Calculated properties

1. MgGeAs2 [I-42d]: GW (G0W0@HSE06) calculated band gap 1.9 eV
2. Ag2HgSnS2Se2 [Fmm2], +1.2% biaxial strain in the (001) plane: r2SCAN (remark: doubtful: the gap is so narrow that the bands may be crossed or inverted) calculated band gap 0.0 eV
3. FeCrV4 [P4/mmm]: PBEsol calculated band gap 0.0 eV
4. CaSrF2 [R-3m]: AM05 calculated band gap 0.0 eV
5. InGaSTe [Pm], +1% biaxial strain in the (001) plane: TASK calculated band gap 1.6 eV
6. CdHg2S3 [Cmc21]: GW (G0W0@r2SCAN) calculated band gap 0.7 eV
7. Si2C3 [I-4m2], at 2.5 GPa: TASK calculated band gap 1.7 eV
8. LiBC [P-6m2]: PBEsol+D3(BJ) calculated band gap 0.0 eV
9. CuSc2O4 [P4/ncc]: HISS (remark: not the ground state) calculated band gap 3.6 eV
10. Pb3Ge2Sn [Imm2]: HSE06 calculated band gap 0.0 eV
11. CuMnNi2 [C2/c]: HISS (remark: not the ground state) calculated band gap 0.0 eV
12. PtSrSe6 [P-1]: PBEsol calculated band gap 0.4 eV
13. SnGeSe4 [C2/m], +1.5% (100) biaxial strain: HSE06+D3(BJ) calculated band gap 0.8 eV
14. PtCoGe2Si2 [R-3m], lattice parameters set to CoNiGe2Si2 values: HSE06 calculated band gap 0.0 eV
15. GeS2 [Fdd2], +3% shear strain between [001] and [010]: HSE06 calculated band gap 3.7 eV; vs experiment: unstrained GeS2 (amorphous): optical gap = 3.2 eV (298 K, approximate)
16. ScF3 [R-3c]: sX-LDA calculated band gap 9.4 eV
17. ZrTi2PtO [I4/mcm]: HSE06 calculated band gap 0.0 eV
18. Cd3PbSeTe3 [Pmm2]: HSE06 calculated band gap 1.7 eV
19. AgAuCl6 [R-3], biaxially strained by -1.5% in the (0001) plane, cell otherwise fixed: N12 calculated band gap 0.5 eV
20. HgCdTeSe [Cm], lattice parameters set to MgHgTeSe values: HSE06 calculated band gap 0.7 eV
21. CsRbK2Zn2O4 [Amm2]: r2SCAN calculated band gap 2.3 eV
22. AlInPAs [P222_1]: PBEsol calculated band gap 1.1 eV
23. Cu2SiS3 [Imm2], -0.75% (010) biaxial strain: r2SCAN calculated band gap 0.5 eV; vs experiment: unstrained Cu2SiS3 (Cc): band gap = 2.56 eV (powder)
24. HgTe [C222]: HSE06 calculated band gap 0.0 eV; vs experiment: HgTe (zincblende, F-43m): band gap = 0.0 eV (298 K, zero-gap, direct)